First-principles data

At the r²SCAN level, LaMn2PN (space group No. 63) shows a shear modulus of 81 GPa and a Young's modulus of 194 GPa.
At the r²SCAN level, Zn8Ta15WN32 (space group No. 8) shows a density of 9.66 g/cm³, an energy above competing phases of 41 meV/atom, a cohesive energy of 6.18 eV/atom and a states at Fermi level of 0.07 per eV per atom.
According to r²SCAN, BeGeP2 (space group No. 122) has a density of 3.41 g/cm³, an energy above competing phases of -41 meV/atom and a cohesive energy of 3.95 eV/atom.
Experiment gives Sr2Nb5O9 (P4/mmm) a volume of 12.91 Å³/atom (293 K, diffraction). According to PBEsol, Sr2Nb5O9 (space group No. 123) has a volume of 12.8 Å³ per atom.
According to rev-vdW-DF2, Bi3AsTe6 (space group R3m) has a volume of 33.1 Å³ per atom.
According to r²SCAN, kappa-phase Hf9Mo4Si has an energy of formation of -0.23 eV per atom.
At the r2SCAN+rVV10, against HSE06's band edges level, a Ni interstitial (Ni_i) in MgCd4Se5 (space group No. 82) shows a defect's donor level, below the conduction-band bottom of 0.27 eV and a defect's deepest level, from the nearer band edge of 0.56 eV.
According to r2SCAN+rVV10, UZrN2 (space group No. 166) has an energy of formation of -1.84 eV per atom.
At the r2SCAN+rVV10 level, the AgPbBr3(21-31) surface (space group No. 161) (remark: perhaps lowered by a distortion) shows a surface energy of 0.31 J/m².
According to r2SCAN+rVV10, AgCu3In4Se8 (space group No. 1) has a net moment of 0.00 μB per atom.
At the r²SCAN level, CoNi2B (space group Pnma) shows a largest atomic moment of 1.51 μB, a magnetisation of 0.61 T, a size of the spin polarisation at Fermi level of 38 % and a lead of parallel spins over the best other order of 14 meV per magnetic atom.
According to RPBE, the (01-12) surface of Ga2Hf5N3 (space group R-3m) has an adsorption energy of O by RPBE of -1.969 eV.
According to r2SCAN+rVV10, Al2SeS2 (space group No. 9) has a volume of 22.4 Å³ per atom.
Experimentally, Pb3O4 (P42/mbc) has a volume of 18.20 Å³/atom (293 K, diffraction). At the HSE06 level, Pb3O4 (space group P42/mbc) shows a volume of 18.9 Å³ per atom.
At the r²SCAN level, HfTaN3 (space group No. 62) shows a net moment of 0.00 μB per atom.
At the derived from HSE06, and from the study of doping limits (r2SCAN, against HSE06's band edges) level, Cu2GaAlS4 (space group No. 82) shows a span between the two doping limits of 1.85 eV.